Computed values

Calculations on WS3 (tungsten trisulfide) [P6/mmm] (P = 6 GPa) with GFN1-xTB (tight binding) yield a volume of 25.9 Å³ per atom.

With r²SCAN, we obtain for InNbC2 [P63mc] a hole mass (harmonic mean over directions) of 0.638 m_e.

Calculations on In5GaTe2Se4 [P3m1] (+0.5% uniaxial strain along [11-20]) with PBE+D3(BJ) yield an energy relative to the unstrained cell of 0.112 meV/atom and a uniaxial stress, positive in tension of 0.254 GPa.

Calculations on Pb4ZnS4Se [Cm] with GGA-PBEsol yield a volume of 25.6 Å³ per atom.

With AM05, we obtain for Ti3B2Si [P63/mmc] (at the lattice parameters of Ti3C2Si) a calculated band gap of 0.00 eV.

With HSE06@PBE, we obtain for a sheet of SnGeSeTe (+1.6% uniaxial strain in its plane, at right angles to a shortest lattice vector) (remark: doubtful: the step to a band edge, which was taken from another method's bands, may not hold here) an ionization potential of 3.93 eV.

Calculations on AgCu [P4/mmm] (uniaxial strain ε = +3% along [001]) with MS2 (remark: doubtful: the k-mesh, or the interpolation on it, may be too coarse) yield an energy relative to the unstrained cell of 3.800 meV/atom and a uniaxial stress, positive in tension of 1.615 GPa.

With GGA-PBE, we obtain for Pb4SSe3 [Imma] (remark: doubtful: it includes the strain energy of another functional's geometry) an energy relative to the P4/mmm order of -0.767 meV/atom.

Calculations on VInAs [C2] with GGA-PBEsol yield a volume of 17.6 Å³ per atom.

Calculations on Ga4P3As [Amm2] with DFT-LDA (remark: without LO-TO splitting) yield a top optical phonon of 363 cm⁻¹.

Calculations on an atomically thin sheet of BiBr3 (bismuth bromide) with PBEsol+D3(BJ) yield an electron affinity of 4.12 eV.

Calculations on Ti5C2N3 [R-3m] (on the lattice of Hf5C2N3) with GGA-PBEsol yield a calculated band gap of 0.00 eV.

With GGA-PBEsol, we obtain for Cd2CrO4 [Fmmm] (remark: not the ground state) a net moment of 0.00 μB per atom.

Experiment gives unstrained Ni (fcc, Fm-3m) a saturation moment per atom of 0.604 μB (0 K). Calculations on Ni (nickel) [Fm-3m] (uniaxial strain ∥ [001]: +1.6%, transverse dimensions constant) with GGA-PBEsol yield a net moment of 0.63 μB per atom.

Calculations on Li2TaNbO6 [P4/mmm] with GGA-PBE yield a density of 5.141 g/cm³, a mean distance to the nearest neighbour of 2.129 Å, a lattice constant a of 3.958 Å, a lattice constant c of 7.913 Å and a mean distance from the Li site to its 12 nearest neighbours of 2.799 Å.

With SevenNet-l3i5 (machine-learned potential), we obtain for Hf2TiCN2 [P3m1] (-0.5% biaxial strain in the (11-20) plane) an energy relative to the unstrained cell of 0.758 meV/atom and a mean in-plane stress, positive in tension of -2.151 GPa.

With MS2, we obtain for HfZr3C3N [R3m] (remark: doubtful: it includes the strain energy of another functional's geometry) an energy of formation of -1.22 eV per atom.

With GGA-PBEsol, we obtain for SnGeSi4 [Imm2] an energy of formation of 0.09 eV per atom.

With GGA-PBEsol, we obtain for Cs4Cr2S5 [Cm] an energy of formation of -0.82 eV per atom.

With MACE-MPA-0 (machine-learned potential), we obtain for Ge2TiO6 [I4/mmm] an energy of formation of -1.79 eV per atom.

With GGA-PBEsol, we obtain for TaMoW2 [Pmmm] a bulk modulus of 294 GPa.

With MACE-MPA-0 (machine-learned potential), we obtain for Ga3PSb2 [Imm2] (-1.2% isotropic strain within the (010) plane) a volume of 25.9 Å³ per atom.

With MACE-MPA-0+D3(BJ) (machine-learned potential), we obtain for La2Si2O7 (lanthanum disilicate) [Fd-3m] (remark: without LO-TO splitting) a top optical phonon of 687 cm⁻¹.

Calculations on BaSrZr2O6 [P4/mmm] with TPSS (remark: doubtful) yield a hole mass (harmonic mean over directions) of 1.252 m_e.

Calculations on Ta2Ti2CN3 [Pmm2] with PET-MAD-S 1.6 (machine-learned potential) yield a volume of 10.2 Å³ per atom.

Calculations on NiGa2O4 [I4/mmm] with PET-OMat-S (machine-learned potential) yield a volume of 10.8 Å³ per atom.

With GGA-PBEsol, we obtain for HfSnO4 [R-3m] a volume of 10.8 Å³ per atom.

Experiment gives In2O3 (R-3c) a volume of 12.61 Å³/atom (diffraction). With GGA-PBE, we obtain for In2O3 (indium oxide) [C2/m] (remark: doubtful) a volume of 14.4 Å³ per atom.

With PBE+D3(BJ), we obtain for Cs5RbBr6 [P-3m1] a calculated smallest direct gap of 4.428 eV.

Calculations on Ta3NbO10 [Pm] (+1.6% isotropic strain within the (001) plane) with r²SCAN yield a calculated smallest direct gap of 3.251 eV.

With SevenNet-0 (machine-learned potential), we obtain for Cd3HgTe4 [Pm] (uniaxial strain ε = -1.5% along [010]) a volume of 36.4 Å³ per atom.

Measurements on Na3OCl (Pm-3m) find a volume of 18.18 Å³/atom (diffraction). With DFT-LDA, we obtain for antiperovskite Na3OCl a volume of 16.9 Å³ per atom.